Q: What does PBE+D3(BJ) give for a sheet of BiSbTe3 (space group P2/m) (1 layer)?
A: The cleaving energy is 0.45 J m-2.

Task: estimate the LDA result for ordered K1.5Na0.5Ga3 (space group I4mm) (remark: doubtful).
Answer: effective mass of electrons 0.24 m_e

Task: estimate the PET-OMat-S (machine-learned potential) result for the (0001) surface of Mn3Pt (space group P63/mmc) (thickness t = 7.9 Å).
Answer: surface energy γ 2.18 J m-2

Task: estimate the PET-OMAD-S (machine-learned potential) result for InB3N4 (space group P-43m).
Answer: bulk elastic modulus 270 GPa

Task: estimate the r2SCAN result for neutral V_Al in GaAlO3 (space group R32) (40-atom supercell).
Answer: average nearest-neighbor outward relaxation at the defect site 0.176 Å and maximum host-atom displacement 0.251 Å

Q: What does PBE0@PBE give for the (010) surface of lanthanum tantalate (space group C2/c) (thickness t = 17.1 Å)?
A: The electron affinity (EA) is 2.01 eV.

Task: estimate the PBE result for M'-YTaO4 (space group P2/c).
Answer: cell volume per atom 12.5 Å³ per atom
In the lab, YTaO4 (P2/c) shows a volume of 12.25 Å³/atom (diffraction).

Q: What does HSE06 give for a (010) thin film of ordered Sc0.5In0.5N (≈8-Å-thick layer, film plane {110} in the underlying cubic frame)?
A: The theoretical energy band gap is 0.62 eV.

Q: What does r2SCAN give for the (100) surface of NaAlSi (space group P4/nmm) (thickness t = 12.3 Å)?
A: The theoretical energy band gap is 0.17 eV.
In the lab, bulk NaAlSi (P4/nmm) shows a band gap of 0 eV (a metal, no gap).

Task: estimate the PBEsol result for the (010) surface of ordered Sn0.5Ge0.5S (space group Cm) (thickness t = 3.9 Å).
Answer: electron affinity (EA) 3.74 eV

Q: What does PET-OMat-S+D3(BJ) (machine-learned potential) give for an isolated sheet of Janus SnSSe (space group P3m1) (layer count 5)?
A: The cleaving energy is 0.36 J m-2.

Task: estimate the LDA result for the (11-20) surface of Ni2Al5 (space group R-3m) (thickness t = 7.0 Å).
Answer: surface energy γ 1.52 J m-2

Q: What does rev-vdW-DF2 give for Ge2BiSb3Te8 (space group Pm)?
A: The theoretical energy band gap is 0.27 eV.

Q: What does rev-vdW-DF2 give for Sr6Si4Sb7Se (space group P-1) (middle impurity pair) (remark: doubtful: it includes the strain energy of another functional's geometry)?
A: The pairwise interaction energy ΔE_int (positive = repulsive) is 0.004 eV.

Q: What does LDA give for an isolated sheet of chromium thiophosphate (space group C2/m) (1 layer thick) (remark: doubtful: it includes the strain energy of another functional's geometry)?
A: The formation energy is -0.51 eV per atom.

Task: estimate the r2SCAN result for Si_As in zinc-blende aluminum arsenide (space group F-43m) (1/16 substitution).
Answer: a-axis lattice constant 5.680 Å, doped-site bond distance d_avg, averaged over the 4 nearest neighbours 2.429 Å and relative change in volume per atom 0.201 %

Q: What does vdW-DF-cx give for a (110) thin film of HfRu (thickness of about 9 Å, with substitution of the outermost Hf by Zr)?
A: The electronic density of states near the Fermi level (within about 0.2 eV) is 0.741 states/eV per atom.

Q: What does r²SCAN+rVV10 give for a (11-20) thin film of KCaCO3F (thickness of about 8 Å, with substitution of the outermost O by S)?
A: The ionization energy is 5.80 eV.

Q: What does Stillinger-Weber (force field) give for the (11-20) surface of wurtzite CdS (space group P63mc) (10.5 Å film)?
A: The surface energy γ is 0.92 J m-2.

Task: estimate the PBEsol result for the (11-20) surface of ZrMoN2 (space group P-6m2) (thickness t = 4.5 Å).
Answer: electronic density of states near the Fermi level (within about 0.2 eV) 0.627 states/eV per atom

Q: What does PBEsol give for the (11-20) surface of ordered InP0.5Sb0.5 (space group P3m1) (thickness t = 4.4 Å)?
A: The ionization energy is 5.25 eV.

Q: What does RPBE give for neutral V_Al in Al2AsPO8 (space group I-4) (24-atom supercell, referenced to the pure elements) (remark: doubtful: it includes the strain energy of another functional's geometry)?
A: The defect formation enthalpy ΔHf is 12.39 eV.

Task: estimate the LDA result for ordered Hf0.5Zr0.5Se1.5Te0.5 (space group P3m1).
Answer: electronic density of states near the Fermi level (within about 0.4 eV) 0.200 states/eV per atom

Q: What does PBEsol give for the (11-20) surface of O3-potassium chromium disulfide (thickness t = 3.6 Å)?
A: The surface energy γ is 0.40 J m-2.